First-principles data

r2SCAN+D3(BJ) predicts that orthorhombic Ca6HfSe5S3 (Fmm2) has a CBM effective mass of 0.55 m0.

PBEsol predicts that c-boron nitride (+1% uniaxial deformation along [001]) has a lowest ω_opt(Γ) (< 0 if imaginary) of 1035 cm^-1, an average electronic part of the relative permittivity of 4.639, a mean long-wavelength refractive index of 2.154 and an extraordinary minus ordinary refractive index of 0.013. Experiment gives unstrained BN (hexagonal layered (hBN), P63/mmc) a size of the birefringence of 0.9 (single crystal, at 250 nm, optically negative, imaging spectroscopic ellipsometry). Experiment gives unstrained BN (zincblende, F-43m) an electronic permittivity of 4.5 and a refractive index of 2.117 (nominally at 540-590 nm).

AM05 predicts that hexagonal AgCu2Sn2 (P-6m2) has a mean atomic volume of 18.9 Å³ per atom.

r2SCAN predicts that cubic Ba2LaVO6 (Fm-3m) has a density of 6.119 g/cm3, a mean nearest-neighbour (NN) spacing of 2.158 Å, a unit cell dimension a of 8.474 Å and a mean La-site bond distance (CN = 6) of 2.348 Å.

MACE-MPA-0 (machine-learned potential) predicts that monoclinic GaAl2As2Sb (Pm) has a bulk modulus K of 64 GPa.

r2SCAN gives rhombohedral Sn4SSe3 (R-3m) a heat of formation of -0.41 eV/atom.

r2SCAN+D3(BJ) predicts that tetragonal BaScGeF (P4/nmm) (biaxial ε∥ = +2%, (110) plane) has a lowest ω_opt(Γ) (< 0 if imaginary) of 46.97 cm^-1.

PBEsol gives rhombohedral Sn3Si2 (R-3m) a mean atomic volume of 28.4 Å³ per atom.